DFT results

Q: What does OFR2 give for Cd$_{4}$SSe$_{3}$ [Pmn2$_{1}$, orthorhombic] (at 6 GPa)?
A: The calculated E$_{g}$^dir is 1.064 eV.

Task: estimate the optB88-vdW result for Sr$_{2}$PtH$_{4}$ [I4/mmm, tetragonal] (+2% biaxial strain in the (001) plane).
Answer: calculated E$_{g}$^dir 1.326 eV

Task: estimate the GW (G0W0 from HSE06) result for Sc3InS6 [R3].
Answer: calculated E$_{g}$^dir 3.412 eV

Q: What does HSE06+D3(BJ) give for trigonal selenium [P3$_{1}$21, trigonal]?
A: The calculated E$_{g}$^dir is 1.697 eV.
Experimentally, Se (P3121) has a smallest direct gap of 1.95 eV (at an unstated temperature).

Q: What does evGW@r²SCAN give for Sr3AsP [Pmmn]?
A: The calculated E$_{g}$^dir is 1.414 eV.

Task: estimate the GW (G0W0 from r²SCAN) result for tetragonal scheelite bismuth vanadate [I4$_{1}$/a, tetragonal] (+2% uniaxial strain along [001], other dimensions held).
Answer: calculated E$_{g}$^dir 3.599 eV

Q: What does vdW-DF give for bulk Janus 3R-MoSSe (+1.5% biaxial strain in the (0001) plane, other dimensions held)?
A: The calculated E$_{g}$^dir is 1.432 eV.

Task: estimate the AM05 result for Sc$_{5}$Ga$_{3}$N$_{8}$ [Pmmm, orthorhombic].
Answer: calculated E$_{g}$^dir 0.581 eV